Compound, Space group, Theory, Computed E_gap [eV], experiment
cubic BaPo (barium polonide), "Fm-3m, no. 225", DD-r²SCANH with spin-orbit coupling, 1.81, -
cubic HgPo (mercury polonide), "Fm-3m, no. 225", DFT-r2SCAN, 0.00, -
monoclinic K2Cd3SnP4 (potassium cadmium tin phosphide), "Cm, no. 8", HSEsol, 0.12, -
wolframite-type scandium niobate, -, TASK, 4.44, "band gap = 4.8 eV (monoclinic wolframite-type, powder, UV-vis diffuse reflectance)"
hexagonal Sc2SbTe, "P-6m2, no. 187", DFT-r2SCAN, 0.00, -
orthorhombic K2CuAs (potassium copper arsenide), "Cmcm, no. 63", HSEsol, 1.83, -
trigonal Li3LaSb2 (lithium lanthanum antimonide), "P-3m1, no. 164", DFT-HSE06, 0.40, -
PdTi2Se4, C2/m, r²SCAN+rVV10, 0.00, -
tetragonal Bi2O2Se (bismuth oxyselenide), "I4/mmm, no. 139", DFT-HSE06, 1.14, -
trigonal ZnHfN2 (zinc hafnium nitride), "P3m1, no. 156", DFT-HSE06, 3.36, -
C14Cl2F8, P21/c, DFT-HSE06, 2.33, -
hexagonal HfRh3Ge2 (hafnium rhodium germanide), "P63/mmc, no. 194", DFT-r2SCAN, 0.00, -